Within r²SCAN+D4, PN3S2Cl2F2 (space group P1, triclinic) is found to have an E_f of -0.62 eV/atom. Cu3AsSe4 (space group I-42m) was studied in r²SCAN+rVV10, where its E_f equals -0.18 eV/atom. As measured, Cu3AsSe4 (I-42m) has a formation enthalpy of -146.3 kJ/mol (powder, 298 K, EMF). FeHf2Ta3O13 (space group Cm, monoclinic) was studied in DFT (PBE), where its E_f equals -2.80 eV/atom. magnesium tellurite (MgTeO3) (space group R-3, rhombohedral) was studied in DFT (PBE), where its E_f equals -1.73 eV/atom. Na3TiF6 (space group P21/c, monoclinic) was studied in r2SCAN meta-GGA, where its E_f equals -3.29 eV/atom. Within DFT (PBEsol), TlCo2Se2 (space group I4/mmm) is found to have an E_f of -0.23 eV/atom. Pa2Ru3Ga (space group R-3m, rhombohedral) was studied in r2SCAN meta-GGA, where its E_f equals -0.55 eV/atom. WIrB (space group Pnma) (no spin) was studied in DFT (PBE), where its E_f equals -0.24 eV/atom. antiperovskite Ca3GeN was studied in r2SCAN meta-GGA, where its E_f equals -0.87 eV/atom. NaCu2AlP2 (space group Ibam, orthorhombic) was studied in vdW-DF3-opt2, where its E_f equals -0.24 eV/atom. zinc selenite (ZnSeO3) (space group Pnma, orthorhombic) was studied in HSE06 hybrid DFT, where its E_f equals -1.05 eV/atom. Experimentally, ZnSeO3 (phase not stated) has a formation enthalpy of -155.9 kcal/mol (298 K). CsCoF3 (space group R-3m) was studied in r²SCAN+U, where its E_f equals -2.65 eV/atom. ZrPtAl (space group P-62m, hexagonal) was studied in r2SCAN meta-GGA, where its E_f equals -1.14 eV/atom. Within r²SCAN+U+rVV10, chromium(II) phosphate (Cr3(PO4)2) (space group C2, monoclinic) is found to have an E_f of -2.23 eV/atom. TlAgSr2O4 (space group Cmmm, orthorhombic) was studied in r2SCAN meta-GGA, where its E_f equals -1.76 eV/atom. perovskite-type DyRh3B was studied in r2SCAN meta-GGA, where its E_f equals -0.86 eV/atom. nickel orthovanadate (Ni3V2O8) (space group P21/c, monoclinic) was studied in r2SCAN meta-GGA, where its E_f equals -1.91 eV/atom. Within DFT (PBE), CrMo2O6 (space group P42/mnm) is found to have an E_f of -1.94 eV/atom. NbCoAs (space group Pnma, orthorhombic) was studied in r2SCAN meta-GGA, where its E_f equals -0.50 eV/atom. Within r2SCAN meta-GGA, LuHfNi4 (space group F-43m, cubic) is found to have an E_f of -0.44 eV/atom. Within HSE06 hybrid DFT, BiCdO2Cl (space group P21/m, monoclinic) is found to have an E_f of -1.22 eV/atom. Within DFT (PBE), Zr3BSb (space group Pm-3m) is found to have an E_f of -0.46 eV/atom. Within r2SCAN meta-GGA, Y5Au4N (space group Pmmn, orthorhombic) (without spin polarization) is found to have an E_f of -1.09 eV/atom. Within DFT (PBE), K2TaSbO6 (space group Fm-3m, cubic) is found to have an E_f of -2.08 eV/atom.